First-principles data

At the DFT-r2SCAN level, C16 Zr2Ni (I4/mcm) (-1.5% biaxial strain in the (100) plane) shows a calculated band gap of 0.00 eV. Experimentally, unstrained Zr2Ni (I4/mcm) has a band gap of 0 eV (a metal, no gap).
At the DFT-PBEsol level, Ni3Ag3Sn2 (#6) shows a calculated band gap of 0.00 eV.
At the HSE06@PBE level, rhombohedral SbI3 (R-3) (at 2 GPa) shows a calculated band gap of 2.43 eV. Measurements on SbI3 (R-3) at ambient pressure find a band gap of 2.3 eV.
At the HSE06@PBE level, Sb2STe2 (#160) (+2.25% equibiaxial strain in (0001)) shows a calculated band gap of 0.44 eV.
At the DFT-PBE level, RbAgI2 (#164) (under 4 GPa) shows a calculated band gap of 2.36 eV.
According to DFT-PBE, Al2PSb (#160) has a calculated band gap of 0.46 eV.
At the HSE06@PBE level, GeSi3 (R3m) (+1.5% biaxial strain in the (0001) plane, other dimensions held) shows a calculated band gap of 1.03 eV.
According to MS2, D019 V3Sn (#194) (under 8 GPa) has a calculated band gap of 0.00 eV. In experiments on V3Sn (A15, Pm-3n) at ambient pressure, the band gap is 0 eV (a metal, no gap).
At the DFT-PBE level, cubic perovskite CsPbBr3 shows a calculated band gap of 1.79 eV.
At the DFT-HSE06 level, SnSSe (#7) shows a calculated band gap of 2.40 eV. Experimentally, SnSSe (alloy, P-3m1) has a band gap of 1.59 eV (nanostructure, diffuse reflectance).
According to GW (G₀W₀@PBE), NiAs-type MgSe has a calculated band gap of 3.57 eV. As measured, MgSe (zincblende, F-43m) has a band gap of 4.0 eV.
According to PBE0@PBE, TaNbO5 (#12) has a calculated band gap of 4.32 eV.
According to HSE06@PBE, InGa3Al2N6 (#156) has a calculated band gap of 1.99 eV.
At the DFT-HSE06 level, CsMnI3 (#194) (+1% equibiaxial strain in (0001)) (remark: doubtful: the k-points may have missed a band edge, or a crossing of bands) shows a calculated band gap of 3.96 eV.
According to DFT-PBE, In3GaO6 (#146) (under +1.2% shear between [0001] and [11-20]) has a calculated band gap of 1.13 eV.
According to DFT-HSE06, Ca2ScTaO6 (P4/mmm) has a calculated band gap of 3.54 eV.